First-principles data

InScYN3 (space group C2/m, #12) was studied in r2SCAN, where its calculated lowest direct band-gap energy E_dir equals 1.953 eV.
Within revTPSS, PbMgPAs (space group R3m, #160) is found to have an electronic DOS in a window of about ±0.2 eV centered on the Fermi energy of 0.172 states/eV per atom and an average band velocity magnitude at EF of 3.068 10⁵ m/s.
Zr2Hf2C3N (space group R-3m, #166) was studied in PET-OMat-S (machine-learned potential) (remark: without LO-TO splitting), where its top zone-centre optical mode equals 667 1/cm.
Al2ScLaO6 (space group Imm2, #44) (under an applied pressure of 3 GPa) was studied in PBE0, where its calculated energy band gap equals 6.25 eV.
Within PBEsol, NiAl2 (space group P-3m1, #164) is found to have a frequency of the lowest Γ-point optical mode (negative values denote imaginary frequencies) of 170.1 1/cm.
Within GW (G₀W₀@PBE), NaPF6 (space group R-3, #148) is found to have a calculated energy band gap of 12.47 eV.
Within r2SCAN, Ni3IrSi4 (space group Pm, #6) is found to have a cell volume per atom of 12.6 Å³ per atom.
vacancy-ordered double perovskite MoCs2Cl6 (space group Fm-3m, #225) was studied in MACE-MPA-0 (machine-learned potential), where its cell volume per atom equals 34.8 Å³ per atom. As measured, it has a volume of 29.58 Å³/atom (293 K, diffraction).
PtAgCuAl (space group Pmmm) (at 9 GPa) was studied in PBEsol, where its electronic DOS in a window of about ±0.2 eV centered on the Fermi energy equals 0.356 states/eV per atom and its average band velocity magnitude at EF equals 7.177 10⁵ m/s.
Within r2SCAN, thenardite (Na2SO4) (space group Fddd) (+3% biaxial strain in the (001) plane) is found to have a d_max from Na to its first coordination shell of 2.529 angstrom and a strain perpendicular to the (001) plane of -1.095 %.
MoWS2Se2 (space group Pm, #6) (biaxial ε∥ = +3%, (001) plane) was studied in r2SCAN+D3(BJ), where its cell volume per atom equals 20.2 Å³ per atom.
Within PBEsol, normal spinel Ga2MnO4 (remark: doubtful) is found to have a directionally averaged hole effective mass (harmonic mean) of 3.637 m₀.
Hf2P2S (space group P-3m1, #164) was studied in PET-OMat-S+D3(BJ) (machine-learned potential), where its E_f equals -0.92 eV atom⁻¹.
Within EAM (force field), Al5Ni (space group Amm2, #38) (remark: doubtful: it relaxed to a cell whose proportions differ from the given one's by over 8%) is found to have a bulk modulus K of 87 GPa.
Within PBEsol, HfN (space group P63/mmc) is found to have a bulk modulus K of 286 GPa. Experiment gives HfN (rock salt, Fm-3m) a bulk modulus of 306 GPa (from single-crystal elastic constants).
Within r2SCAN, GaIn3Te4 (space group I422, #97) (biaxial ε∥ = -1.5%, (110) plane) is found to have a calculated energy band gap of 0.26 eV.
Within PBEsol, AgCrSSe (space group R3m) (+1.5% uniaxial strain along [0001], other dimensions held) is found to have a mean nearest-neighbor separation of 2.427 angstrom, a shortest Ag–neighbor distance in the first coordination shell of 2.407 angstrom and a d_max from Ag to its first coordination shell of 2.407 angstrom.
Within LDA, NiPdPtMn (space group Pmmm, #47) is found to have an electronic DOS in a window of about ±0.2 eV centered on the Fermi energy of 1.037 states/eV per atom, an average band velocity magnitude at EF of 2.966 10⁵ m/s, a near-EF spin polarization of 18.12 % and a max. atomic spin moment ms of 3.259 Bohr magnetons.
Within PBEsol, TiZr3O8 (space group Pmm2, #25) is found to have a cell volume per atom of 10.8 Å³ per atom.
TaLuO4 (space group P-4m2, #115) was studied in LDA, where its frequency of the lowest Γ-point optical mode (negative values denote imaginary frequencies) equals -144.5 1/cm.
Al2GaScN4 (space group Pm, #6) (under biaxial strain of +1.6% in the (001) plane, other dimensions fixed) was studied in PBE (remark: without LO-TO splitting), where its top zone-centre optical mode equals 671 1/cm.
Mg3P2 (space group P-3m1, #164) (biaxial ε∥ = -0.5%, (0001) plane) was studied in GW (G₀W₀@LDA), where its calculated energy band gap equals 1.96 eV. In experiments on unstrained Mg3P2 (Ia-3), the band gap is 1.6 eV (approximate value).
Within PW91, Ga4Al2P3Sb3 (space group P-4m2) (+1.2% uniaxial strain along [110]) (remark: doubtful: the gap is so narrow that the bands may be inverted) is found to have a directionally averaged hole effective mass (harmonic mean) of 0.086 m₀.
Within SevenNet-0 (machine-learned potential), Cr3GaP (space group Pm-3m) is found to have a cell volume per atom of 15.1 Å³ per atom.